| Formula | Space group | System | Functional | Remark | Result | lab value |
|---|---|---|---|---|---|---|
| Zr2Si2SbTe | P4mm | - | PBEsol | - | room-temperature resistivity 21.4 μΩ-cm | - |
| Cr3BiS6 | C2/m | - | r²SCANh | - | r2SCANh band gap 1.41 eV; minimum direct gap minus fundamental gap from r2SCANh 0.00 eV | - |
| P-gold(I) bromide | - | - | vdW-DF-cx | - | ΔE_f -0.03 eV atom⁻¹ | formation enthalpy -14 kJ/mol (powder, 298.15 K, evaluated thermochemical table) |
| RhScNaH6 | F-43m | - | r²SCAN | - | volume 8.7 Å^3/atom | - |
| Ba4LiSb3O12 | Im-3m | - | Boltzmann equation in r²SCAN | - | r2SCAN direction-averaged lattice thermal conductivity κ_L at room temperature 2.29 W/mK | - |
| NbCrP | Pnma | - | PBEsol | the magnetic order is undecided | largest local moment 1.06 μB; saturation magnetization 0.36 T; magnitude of the spin polarisation P at the Fermi energy 30 %; E(lowest non-FM order) − E(FM) 3 meV per magnetic atom | - |
| gold(I) sulfate | C222 | - | r²SCAN | - | volume 14.9 Å^3/atom | - |
| RbLiCrO4 | P31c | - | r²SCAN, of the electrons alone | - | index of refraction 1.641; birefringence Δn 0.010 | - |
| lithium antimonate | C2/m | - | HSE06 | - | calculated minimum direct band gap 4.83 eV | - |
| Pb2OBr2 | Ibam | - | r²SCAN+rVV10 | - | maximum phonon frequency ω_max at the Gamma point (no NAC) 422 cm-1; dominant Raman peak position (120–400 cm⁻¹ window) 132 cm-1; differential Raman cross-section per unit volume of the most intense peak between 120 and 400 cm⁻¹ 280.2 10⁻⁹ per cm and steradian; total Raman efficiency S_tot in the 120–400 cm⁻¹ window without LO lines 364.0 10⁻⁹ per cm and steradian; Raman area ratio A_peak/A_total (strongest peak within 120–400 cm⁻¹ over full spectrum) 6 % | - |
| InNbWO6 | Imma | - | HSE06 | - | calculated minimum direct band gap 3.31 eV | - |
| BeLiP | P4/nmm | temperature: 600, doping: 20 | a constant relaxation time in r²SCAN with spin-orbit coupling | - | constant-relaxation-time thermoelectric power for 10²⁰ electrons/cm³ at 600 K -127 μV K⁻¹; constant-relaxation-time thermoelectric power for 10²⁰ holes/cm³ at 600 K 254 μV K⁻¹ | - |